Computed values

Crystal & Symmetry & System & Theory & Remark & Result & lab value \\
\hline
CaCdHf2O6 & R3 & - & hybrid DFT (HSE06) & - & calculated E$_{g}$ (direct) 4.78 eV & - \\
PtIn & P6$_{3}$/mmc, no. 194 & (10-10) surface & the study of adsorption in HSE06 (starting from r2SCAN's structures) & - & ΔE_H* (HSE06) -0.42 eV; ΔE_S* (HSE06) 0.15 eV; HSE06 adsorption energy of H relative to that of S -0.57 eV & - \\
La$_{3}$Ge$_{5}$ & R32, no. 155 & - & DFT (r2SCAN) & - & crystal density 6.51 g/cm^3; energy relative to competing phases -16 meV/atom; E$_{coh}$ per atom 4.75 eV per atom; D(E$_{F}$) 0.38 per eV per atom & - \\
Be$_{2}$GeSiAs$_{4}$ & Pc, no. 7 & - & hybrid DFT (HSE06) & - & E$_{form}$ -0.26 eV per atom & - \\
FeGaB & Cmcm, no. 63 & (010) surface & DFT (r2SCAN) & - & surface energy σ 0.59 J/m2 & - \\
LiSrYbAlSbSe$_{2}$ & R-3m, no. 166 & - & DFT (r2SCAN) & - & mean atomic volume 26.2 Å³/atom & - \\
CsCo$_{3}$InSn$_{4}$ & P6/mmm, no. 191 & - & r2SCAN+rVV10, with faces that a learned potential relaxed and DFT didn't & - & nanoparticle formation energy ΔE$_{f}$ at a size of 5 nm, using slab models relaxed only with a machine-learned interatomic potential 0.071 eV per atom & - \\
stannite Cu2ZnGeS4 & I-42m & (001) surface & DFT (r2SCAN) & - & ionization potential 4.92 eV & - \\
Pt$_{3}$Si & Pnma, no. 62 & - & DFT (r2SCAN) & - & crystal density 17.17 g/cm^3; energy relative to competing phases 72 meV/atom; E$_{coh}$ per atom 5.94 eV per atom; D(E$_{F}$) 0.23 per eV per atom & density = 17.19 g/cm³ (β, CFe3 type) \\
Zn$_{2}$SnSiP$_{4}$ & I-4, no. 82 & - & r2SCAN+rVV10 & - & crystal density 4.07 g/cm^3; energy relative to competing phases 8 meV/atom; E$_{coh}$ per atom 3.55 eV per atom & - \\
Li$_{2}$SrLaMgScN$_{4}$ & P2$_{1}$, no. 4 & - & DFT (r2SCAN) & - & mean atomic volume 14.4 Å³/atom & - \\
ThGeS$_{4}$ & I4$_{1}$/a, no. 88 & (101) surface, sites: 1 & the study of adsorption in the RPA (on RPBE's orbitals and r2SCAN+rVV10's structures) & - & CO adsorption energy E$_{ads}$ calculated within the random-phase approximation (RPA) -0.61 eV & - \\
La$_{12}$CoNi$_{9}$Ir$_{2}$Al$_{12}$ & Pm, no. 6 & (10-1) surface & RPBE & on the La3CoNi2 side of (10−1), next to Co and La & RPBE dissociative adsorption energy of CH$_{4}$ (adjacent fragments) 0.02 eV & - \\
BaB6 & Pm-3m & (211) surface & r2SCAN+rVV10 & - & surface energy σ 2.44 J/m2 & - \\
lithium rhenate(VII) & P-1, no. 2 & - & hybrid DFT (HSE06) & - & calculated E$_{g}$ (direct) 5.48 eV & - \\
CaCuGe$_{2}$O$_{6}$ & C2/c, no. 15 & - & r2SCAN+U+rVV10 & - & E$_{form}$ -2.03 eV per atom & - \\
Cu$_{2}$ZnSnSe$_{3}$S & P1, no. 1 & - & hybrid DFT (HSE06) & - & calculated E$_{g}$ (direct) 0.91 eV; calculated band gap including spin-orbit coupling 0.86 eV & Cu2ZnSn(S0.25Se0.75)4 (alloy, kesterite, I-4): optical gap = 1.1 eV (film, solar cell absorber, S/(S+Se) ratio by EDS, external quantum efficiency) \\
MgTi$_{3}$O$_{6}$ & R-3, no. 148 & - & r2SCAN+U & - & net magnetic moment μ 0.00 μB per atom & - \\
lithium niobate-type magnesium metatitanate & - & - & DFT (PBEsol) & - & bulk elastic modulus 171 GPa & MgTiO3 (R-3): bulk modulus = 161 GPa (single crystal, high-pressure single-crystal X-ray diffraction) \\
Si$_{20}$S$_{39}$ & P1, no. 1 & - & r2SCAN+rVV10 & - & mean atomic volume 21.8 Å³/atom & - \\
Ti3CuAu2 & P4/nmm & - & DFT (r2SCAN) & - & bulk elastic modulus 152 GPa & - \\
Sc$_{3}$Ti$_{6}$N$_{8}$ & P-31m, no. 162 & - & DFT (r2SCAN) & - & crystal density 4.90 g/cm^3; energy relative to competing phases 9 meV/atom; E$_{coh}$ per atom 6.58 eV per atom; D(E$_{F}$) 0.28 per eV per atom & - \\
Sr$_{5}$O$_{4}$ & P4/nmm, no. 129 & - & r2SCAN+rVV10 & - & crystal density 4.64 g/cm^3; energy relative to competing phases 66 meV/atom; E$_{coh}$ per atom 4.98 eV per atom; D(E$_{F}$) 0.09 per eV per atom & - \\
Au2InBi2 & P63/mmc & (10-14) surface & r2SCAN+rVV10 & - & surface energy σ 0.64 J/m2 & - \\
RbGaTe$_{2}$ & I4/mcm, no. 140 & - & r2SCAN+rVV10 & - & crystal density 5.08 g/cm^3; energy relative to competing phases -56 meV/atom; E$_{coh}$ per atom 3.06 eV per atom & - \\
GeSCl$_{2}$ & Pna2$_{1}$, no. 33 & - & hybrid DFT (HSE06) & - & mean atomic volume 39.1 Å³/atom & - \\
La$_{3}$Mg$_{2}$Ag$_{4}$As$_{6}$ & P31m, no. 157 & - & DFT (r2SCAN) & - & mean atomic volume 23.7 Å³/atom & - \\
HfAl$_{2}$ & Fd-3m, no. 227 & (211) surface & DFT (r2SCAN) & - & surface energy σ 1.80 J/m2 & - \\
Zr$_{4}$CoP & P4/mcc, no. 124 & - & DFT (r2SCAN) & - & E$_{form}$ -0.62 eV per atom & - \\
yttrium orthoarsenate & Cmcm, no. 63 & - & DFT (r2SCAN) & - & E$_{form}$ -2.51 eV per atom & - \\
Ni7RhAs7Se8S & P1 & - & DFT (r2SCAN) & - & mean atomic volume 16.8 Å³/atom & - \\
Ca$_{3}$Sc$_{3}$AlSi$_{2}$ & Fmmm, no. 69 & - & DFT (r2SCAN) & - & crystal density 2.43 g/cm^3; energy relative to competing phases 110 meV/atom; E$_{coh}$ per atom 3.91 eV per atom; D(E$_{F}$) 0.49 per eV per atom & - \\